Simulation summary

PBE predicts that a (100)-oriented surface of monoclinic PdNi<sub>5</sub> (space group C2/m) (film thickness 12.4 Å) has a calculated E<sub>g</sub> of 0.00 eV.
r2SCAN gives the (11-20) surface of MoRu (space group P-6m2) (6.9 Å film) a work function φ of 4.13 eV.
PBE gives a gallium atom occupying a copper lattice site in a sheet of SnCuO<sub>2</sub> (11.1% Ga-doped) a z<sub>max</sub> − z<sub>min</sub> of the atomic positions of 1.542 Å, an average distance from the impurity site to the 4 nearest atoms of 1.925 Å and a relative change in area per atom of 1.183 %.
PBE+D3(BJ) predicts that an ultrathin sheet of rhombohedral In<sub>2</sub>SeS (space group R3m) (2 layers thick) has a calculated E<sub>g</sub> of 1.17 eV.
rev-vdW-DF2 gives a neutral Te interstitial in InGa3Te4 (space group P3m1) (32-atom cell) a calculated ε(lowest unoccupied) − ε(highest occupied) of 0.051 eV.
PBEsol gives a (001)-oriented surface of rock-salt hafnium monocarbide (film thickness 9.2 Å) an E<sub>surf</sub> of 1.99 J m-2. In the lab, HfC (phase not stated) shows a mean surface energy of 2.13 J/m² (1723 K, multiphase equilibrium).
rVV10 predicts that monoclinic Ge<sub>4</sub>S<sub>2</sub>TeSe (space group Pm) has a calculated largest E<sub>g</sub> near the Fermi energy of 0.712 eV and a calculated ε(lowest unoccupied) − ε(highest occupied) of 0.712 eV.
vdW-DF predicts that orthorhombic Li<sub>4</sub>GeS<sub>2</sub>O<sub>2</sub> (space group Cmcm) (remark: doubtful) has a m<sub>h</sub>* (harmonic average over directions) of 1.116 m_0.
PBEsol predicts that a sheet of 1T-PtSe2 (space group P-3m1) (3 layers) has a work function φ of 4.80 eV.
MACE-MPA-0 (machine-learned potential) predicts that tetragonal Ta<sub>5</sub>NbSb<sub>2</sub> (space group P-4m2) has a VRH shear modulus G of 80.22 GPa, an isotropic Young's modulus in the Voigt–Reuss–Hill (VRH) scheme of 217.5 GPa, a highest zone-center phonon frequency of the computed cell of 214.3 cm-1, a ΔH<sub>mix</sub> relative to Nb<sub>3</sub>Sb (Pm-3n) and Ta<sub>3</sub>Sb (Pm-3n) of -2.487 meV per atom, an isotropic Poisson ratio (VRH) of 0.356 and an isotropic aggregate V<sub>P</sub> of 5.081 km/s.
PBE gives orthorhombic CoB (cobalt monoboride) (space group Pnma) an a-axis lattice constant of 5.160 Å, a lattice constant b of 3.061 Å, a c of 3.917 Å, a density of 7.487 g/cm³, a mean nearest-neighbor separation of 1.961 Å and a shortest interatomic distance of 1.842 Å. As measured, it has a = 5.25, b = 3.042, c = 3.956 Å (powder X-ray diffraction, on the paper's own axes) and a density of 7.25 g/cm³ (orthorhombic).
LDA predicts that a sheet of HfZrS4 (space group C2/m) (2 layers) has a cleaving energy of 0.30 J m-2.